In the lab, Ba3Ga3TaSi2O14 (P321) shows a volume of 14.17 Å³/atom (298 K, diffraction). According to HSE06, barium tantalum gallium silicate [P321] has an atomic volume of 14.3 Å³/atom.
At the r²SCAN level, Bi1 O4 Pu1 [I41/amd] shows an atomic volume of 13.2 Å³/atom.
As measured, Nb3 Se4 (P63/m) has a volume of 21.48 Å³/atom (diffraction). At the r2SCAN+rVV10 level, Nb3 Se4 [P63/m] shows an atomic volume of 21.7 Å³/atom.
At the r²SCAN level, Ca2 Pd6 Sb1 [R-3m] shows an atomic volume of 19.1 Å³/atom.
At the r2SCAN+rVV10 level, K2 Li2 Sn1 Te4 [Fmm2] shows an atomic volume of 31.2 Å³/atom.
At the r²SCAN level, ZnZrN2 [I-42d] shows an atomic volume of 13.7 Å³/atom.
At the r²SCAN level, ZnSnN2 [Pmc21] shows an atomic volume of 13.4 Å³/atom.
According to r2SCAN+rVV10, TiTaN2 [P4/mmm] has an atomic volume of 10.0 Å³/atom.